Calculated properties

Calculations on Ga4Co5Fe in P4/mmm with r2SCAN+DMFT at 600 K with a fixed double counting, paramagnetic, with an assumed rate for phonons yield a DMFT resistivity at 600 K of 114 μΩ cm and a Seebeck coefficient S of the paramagnetic phase at T = 600 K from DMFT of -20 μV/K.
Calculations on MgB2O4 in C2/c with HSE06 with independent particles, at long wavelengths yield a long-wavelength birefringence in the independent-particle approximation with HSE06 bands of 0.024 and a static refractive index (HSE06, independent-particle approximation) of 1.65. When MgB2O4 (phase not stated) is measured, the refractive index is 1.66 (at 589 nm, greatest principal value).
Calculations on YBiO4 in P21/c with r2SCANh yield a volume of 13 Å³ per atom.
With r²SCAN, we obtain for AlCoFe2 in Pmmm a largest atomic magnetic moment of 2.86 μB, a saturation magnetization of 1.55 T, an unsigned degree of spin polarisation at E_F of 45 % and an energy of the lowest non-ferromagnetic order relative to the ferromagnetic state of 71 meV per magnetic atom.
Calculations on Tc2MoTi in Fm-3m with r2SCAN, from the optical spectrum yield a conduction-electron plasma energy of 4.18 eV.
With Ziman's formula (on r2SCAN's electron-phonon coupling, with PBEsol's spin-orbit correction), we obtain for PtSbTe in P3m1 (spin-orbit: if heavy) a temperature coefficient of the phonon-limited resistivity at room temperature (r2SCAN, with any spin-orbit correction) of 0.345 % per K.
With r2SCAN+rVV10, we obtain for Cd2HgSe3 in Cc a net magnetic moment μ of 0.0 μB per atom.
With r²SCAN, we obtain for rock-salt ScAs in Fm-3m a volume of 21 Å³ per atom. In experiments on it, the volume is 20.39 Å³/atom (diffraction).
With HSE06, we obtain for BeCd2Te3 in Cmc21 a calculated electronic band gap of 2.3 eV.
Calculations on Sn6Se5 in C2/m with r2SCAN+rVV10 yield an E_form of -0.3 eV atom⁻¹.
Calculations on ZrTaPt6 in P63/mmc with r2SCAN, from the Fermi surface yield an average unscreened plasma frequency of 2.54 eV.
Calculations on Lu2Ba3O6 in I4/mmm with r²SCAN yield a volume of 18 Å³ per atom.
Calculations on Nb4Li2O11 in R-3c with r2SCANh yield a calculated electronic band gap of 4.0 eV.
With r2SCAN, with independent particles, we obtain for Ba3Ge2N2 in P21/m a k_film(248 nm) of 1.43 and a film n at 248 nm of 2.02.
Calculations on Ca2Ta15O32 in R-3 with G0W0@r2SCAN yield a G0W0 band narrowing at the Fermi level (r2SCAN starting point) of -20 %, an occupied quasiparticle bandwidth from one-shot GW on r2SCAN of 0.10 eV and a quasiparticle renormalization factor Z at E_F from G₀W₀ on top of r²SCAN of 0.66.
Calculations on an Ag3RbTe2(311) slab in C2/m with r2SCAN+rVV10 yield a surface energy of 0.4 J/m².